First-principles data

PBE run on (001) rocksalt LuBi surface in Fm-3m, No. 225, 9.3 Å thin film (remark: doubtful) finished: electronic DOS in a window of about ±0.2 eV centered on the Fermi energy = 0.127 states/eV per atom
r2SCAN+D3(BJ) run on 3R-TaS2, sheet, 1L finished: vacuum work function = 6.05 eV [experiment: TaS2 (P63/mmc): work function = 5.6 eV]